Calculated properties

## YIn3O6 (space group Pc)
r²SCAN+D3(BJ) results
enthalpy of formation: -2.35 eV atom⁻¹

## ScSiGeNbTe8 (space group Cm, #8)
PET-OMAD-S (machine-learned potential) results
volume per atom: 27.2 Å³ per atom

## YAl2 (space group Fd-3m), Si substituting for Al, 1 in 16
PBEsol results
DOS within ~0.4 eV of E_F: 0.484 states/eV per atom

## ordered Sn0.5Ge0.5S0.5Se1.5 (space group Pm, #6), two-dimensional (2D) nanosheet, 1 ML
HSE06 results
calculated E_g: 0.95 eV

## ordered Si0.5Sn0.5 (space group P3m1, #156), As replacing Sn (next to 3 Si and 1 Sn), substitution level 1/12
PBE results
substitution energy: 0.42 eV

## AgP2BiSe6, neutral P-on-Se antisite (3-fold site) in a sheet, 30-atom cell, from the pure elements
r2SCAN results
remark: doubtful: it includes the strain energy of another functional's geometry
formation enthalpy: 1.30 eV

## WGeSi (space group I4mm, #107)
PBE results
Debye temperature from elastic constants: 509.7 K

## ordered WS0.5Se1.5 (space group P3m1, #156), neutral vacant Se site (site 1 of 3), 24-atom supercell
PBE+D3(BJ) results
average nearest-neighbor outward relaxation at the defect site: -0.079 Å
maximum displacement of a host atom from its unrelaxed position: 0.099 Å

## Ta2NbN3 (space group Amm2, #38), (010) surface plane, 7.3 Å thin film
PBEsol results
DOS within ~0.2 eV of E_F: 0.541 states/eV per atom

## Sn2Si4C5Ge (space group P3m1, #156), Bi replacing Si (site 4 of 4), with 25% bismuth
r2SCAN results
DOS within ~0.4 eV of E_F: 0.055 states/eV per atom

## ordered MgSn0.25Si0.75N2 (space group P3m1, #156)
PBE results
remark: doubtful
directionally averaged hole effective mass (harmonic mean): 0.845 m0

## YScO3 (space group Pnma), (100) surface, 11.5 Å film
PET-OMat-S (machine-learned potential) results
surface energy per unit area: 1.18 J m⁻²

## TaSiC2 (space group R3m, #160)
r2SCAN results
remark: doubtful: it includes the strain energy of another functional's geometry
enthalpy of formation: -0.02 eV atom⁻¹

## wurtzite GaP (space group P63mc, #186), (10-10) surface plane, 6.6 Å thin film
HSE06@PBE results
calculated E_g: 2.20 eV
observed: GaP (P63mc): band gap 2.19 eV (nanostructure, film, 10 K, photoluminescence excitation)

## SnMoS4 (space group Cm, #8), two-dimensional (2D) nanosheet, 1 ML
r2SCAN results
work function φ: 6.08 eV

## Al4TeSeS2 (space group P3m1), Ge substituting for Al (site 3 of 4), 1 in 16
MACE-MPA-0 (machine-learned potential) results
remark: doubtful: it includes the strain energy of another functional's geometry
substitution energy: 0.54 eV

## 1T-Li2MnO2, (0001) surface plane, 5.2 Å thin film
PW91 results
remark: doubtful: it includes the strain energy of another functional's geometry
surface energy per unit area: 0.48 J m⁻²

## TiW2 (space group P-3m1), (0001) surface, 8.2 Å film
PET-MAD-S 1.6 (machine-learned potential) results
surface energy per unit area: 4.07 J m⁻²

## NbSSe (space group P63mc, #186), two-dimensional (2D) nanosheet, 3 monolayers
LDA results
remark: doubtful: it includes the strain energy of another functional's geometry
energy of cleavage: 0.34 J m⁻²

## TiNiGe2 (space group Pmn21), (100) surface, 7.7 Å film
PBEsol results
DOS within ~0.2 eV of E_F: 0.613 states/eV per atom

## ordered In0.2Ga0.6Al0.2P (space group R3m, #160), (11-20) surface plane, 3.9 Å thin film
r2SCAN results
ionization potential: 5.90 eV

## AlSe (space group C2/m, #12), two-dimensional (2D) nanosheet, 2 monolayers
HSE06@PBE results
electron affinity: 3.23 eV

## ordered W0.75Mo0.25Se2 (space group Imm2, #44), Cr replacing W (site 2 of 2), substitution level 1/6
rVV10 results
remark: doubtful
unit-cell parameter a: 3.345 Å
length of lattice vector b: 26.25 Å
c-axis lattice parameter: 5.794 Å
average distance from the dopant site to its 6 nearest neighbors: 2.500 Å
change in average atomic volume: -0.795 %

## NaYF4 (space group R-3m, #166), (11-20) surface plane, 3.8 Å thin film
vdW-DF results
calculated direct gap E_g,dir: 6.675 eV

## TiTaRe2 (space group Fm-3m, #225)
revTPSS results
DOS within ~0.4 eV of E_F: 0.533 states/eV per atom

## ordered Ta0.5Nb0.5SSe (space group P-6m2, #187), Sb replacing Nb, substitution level 1/4
rev-vdW-DF2 results
DOS within ~0.4 eV of E_F: 0.532 states/eV per atom

## ordered InP0.8As0.2 (space group Imm2, #44), (100) surface plane, 4.2 Å thin film
r2SCAN results
remark: doubtful: it includes the strain energy of another functional's geometry
surface energy per unit area: 0.56 J m⁻²

## β-SrSi2 (space group I41/amd)
r2SCAN results
remark: doubtful: it includes the strain energy of another functional's geometry
enthalpy of formation: -0.41 eV atom⁻¹
observed: formation enthalpy -120.9 kJ/mol (298 K, Knudsen effusion mass spectrometry and weight loss)

## CoCuSi2 (space group Pmc21)
PBEsol results
enthalpy of formation: -0.32 eV atom⁻¹

## BN (space group P-6m2, #187), two-dimensional (2D) nanosheet, 3 monolayers
LDA results
energy of cleavage: 0.19 J m⁻²

## Mg2AgCuAs2 (space group P-4m2, #115)
SevenNet-0 (machine-learned potential) results
second-order elastic constant C44: 5.03 GPa
Poisson's ratio (Hill): 0.427
isotropic aggregate V_P: 4.039 km/s
aggregate shear-wave velocity V_S: 1.443 km/s
Debye temperature from elastic constants: 185.8 K

## ZrNbF6 (space group Fm-3m, #225)
r2SCAN results
remark: doubtful
DOS within ~0.4 eV of E_F: 0.834 states/eV per atom